Q: What does r2SCAN meta-GGA give for a thin film exposing the (001) face of WCr (thickness ≈ 12 Å, Mo substituted for the outermost W)?
A: The D(E) averaged from about 0.2 eV below to about 0.2 eV above EF is 0.830 states/eV per atom.

Task: estimate the DFT (PBEsol) result for Li substituting for Ni in Cs2Ni3S4 in P63/mmc (1/12 substitution) (remark: doubtful: the moment doesn't fit the electron count, so bands are partly filled on this k-mesh).
Answer: calculated maximum bandgap in the neighbourhood of the Fermi energy 0.484 eV and calculated energy gap between occupied and unoccupied states 0.000 eV

Task: estimate the r2SCAN meta-GGA result for Hg substituting for Na in NaTlO2 in P63/mmc (1 in 8).
Answer: calculated energy gap between occupied and unoccupied states 0.000 eV

Task: estimate the HSE06 hybrid DFT result for a (11-20)-oriented Ca2Ni3CuSi2 surface in P3m1 (7.9 Å thick film).
Answer: work function Φ 3.9 eV

Q: What does r2SCAN meta-GGA give for a neutral Mg-on-Ru antisite in Mg3Y4Ru2 in P2/m (supercell size: 36 atoms)?
A: The D(E) averaged from about 0.4 eV below to about 0.4 eV above EF is 0.772 states/eV per atom.

Q: What does DFT (PBEsol) give for Ba2MnS3 in Pnma (remark: not the ground state)?
A: The largest local spin magnetic moment μ_spin is 4.020 μ_B.
When it is measured, the ordered moment is 3.38 μB (orthorhombic Pnma, single crystal, for Mn, 4 K, single-crystal neutron diffraction).

Q: What does DFT (PBEsol) give for a (101)-oriented Co2CuAl3 surface in P4/mmm (8.1 Å thick film)?
A: The work function Φ is 4.3 eV.

Task: estimate the r²SCAN+D3(BJ)-ATM result for a neutral I vacancy (next to 3 K and 3 Rb) in RbK2I3 in P-3m1 (24-atom cell, from the pure elements).
Answer: ΔEf 4.2 eV

Task: estimate the r2SCAN meta-GGA result for a neutral V vacancy in Nb6VPt in I4/mmm (32-atom cell).
Answer: D(E) averaged from about 0.4 eV below to about 0.4 eV above EF 0.928 states/eV per atom

Q: What does SCAN+rVV10 give for Cd substituting for Ga (site 1 of 3) in Au4Ga3Sn3 in P3m1 (8.33% Cd doping)?
A: The D(E) averaged from about 0.4 eV below to about 0.4 eV above EF is 0.333 states/eV per atom.

Q: What does HISS give for Au8Al in C2/m?
A: The D(E) averaged from about 0.2 eV below to about 0.2 eV above EF is 0.227 states/eV per atom.

Q: What does HSEsol give for a (001)-oriented KTlCdSnTe4 surface in I222 (12.7 Å thick film)?
A: The calculated VBM–CBM gap is 1.9 eV.

Q: What does r2SCAN meta-GGA give for a neutral B-on-Rh antisite in LaRh2B2N in I4/mmm (supercell size: 30 atoms)?
A: The average displacement of first-nearest-neighbor atoms away from the defect site is -0.122 Å and the maximum atomic displacement in the host lattice is 0.138 Å.

Task: estimate the rMS-RPBEl result for a (110)-oriented Ir4RhAl5 surface in P4/mmm (8.5 Å thick film).
Answer: work function Φ 5.0 eV

Task: estimate the TM result for Zn substituting for Si in stannite Cu2HgSiTe4 in I-42m (1/4 substitution).
Answer: calculated energy gap between occupied and unoccupied states 0.000 eV

Task: estimate the r2SCAN meta-GGA result for a neutral vacant Pd site in Y2Pd2Ga in P4/mbm (supercell size: 30 atoms).
Answer: D(E) averaged from about 0.4 eV below to about 0.4 eV above EF 0.563 states/eV per atom

Q: What does rVV10 give for an atomically thin sheet of CoAsO4 in C2/m (4-layer-thick film) (remark: doubtful)?
A: The hole effective mass mh* harmonically averaged over directions is 3.572 mₑ.

Q: What does DFT-LDA give for a (100)-oriented SrMg2PtIn surface in I4mm (6.6 Å thick film)?
A: The D(E) averaged from about 0.2 eV below to about 0.2 eV above EF is 0.567 states/eV per atom.

Task: estimate the LDA (VWN) result for Ru7Rh in P-6m2.
Answer: D(E) averaged from about 0.4 eV below to about 0.4 eV above EF 0.880 states/eV per atom

Q: What does r²SCAN+D3(BJ) give for a neutral vacant Cl site in NbSe2ICl in P-1 (30-atom supercell, elemental reference states)?
A: The ΔEf is 3.0 eV.

Q: What does MACE-MPA-0 (machine-learned potential) give for Al substituting for Ga in Ba2PtPdGa6 in R-3m (1 in 18)?
A: The substitutional energy is 0.0 eV.

Task: estimate the DD-r²SCANH result for I substituting for S in IrSF in R3m (1 in 16).
Answer: calculated maximum bandgap in the neighbourhood of the Fermi energy 1.387 eV, calculated energy gap between occupied and unoccupied states 0.000 eV, net magnetic moment of the simulation cell (spin only) 1 μ_B and largest local spin magnetic moment μ_spin 0.180 μ_B

Task: estimate the DFT-LDA result for a neutral Si-on-Ti antisite (site 2 of 4) in Ti4RuNi3Si4 in Pm (24-atom supercell, elemental reference states) (remark: doubtful: it includes the strain energy of another functional's geometry).
Answer: ΔEf 2.3 eV

Q: What does MN12-SX give for K substituting for Rb (next to 1 S and 5 Se) in ordered RbSbS0.5Se1.5 in P1 (1/8 substitution)?
A: The calculated maximum bandgap in the neighbourhood of the Fermi energy is 1.895 eV and the calculated energy gap between occupied and unoccupied states is 1.895 eV.

Q: What does DFT (PBEsol) give for a (11-20)-oriented strontium metatantalate surface in P-31m (5.3 Å thick film)?
A: The electron affinity (EA) is 2.3 eV.

Task: estimate the WC result for a neutral Pt-on-Mg antisite in Sr2MgPt4Ga3 in P-4m2 (supercell size: 40 atoms).
Answer: D(E) averaged from about 0.4 eV below to about 0.4 eV above EF 0.451 states/eV per atom

Q: What does PBEsol+DMFT give for W substituting for Mo in Mo2CrMn3 in R-3m (1/8 substitution)?
A: The largest persistent d-electron local moment in the paramagnet is 0.776 μ_B and the max. d-shell μ_inst is 2.190 μ_B.

Q: What does DFT (PBEsol) give for WIr2Ga in P4/mmm?
A: The formation energy per atom is -0.4 eV atom⁻¹.

Q: What does HSE06 hybrid DFT give for Ge substituting for Al (site 3 of 3) in Ba2Ag3Al4Sn in C222 (1 in 12) (remark: doubtful)?
A: The substitutional energy is -0.3 eV.

Q: What does DFT (PBEsol) give for Ba3ReO6 in I4/m?
A: The calculated VBM–CBM gap is 0.0 eV.

Q: What does r2SCAN meta-GGA give for Zr substituting for Sc (next to 1 Pd, 4 Rh and 3 Zn) in Sc4Rh2PdZn in R-3m (1 in 16)?
A: The a-axis lattice constant is 4.611 Å, the c lattice constant is 22.68 Å, the mean dopant–neighbour distance over the 8 closest atoms is 2.806 Å and the atomic volume change ΔΩ/Ω0 is 0.416 %.

Task: estimate the DFT (PBEsol) result for the (010) surface of ZnGaNO in Pmc21 (5.6 Å film).
Answer: ionization potential 6.0 eV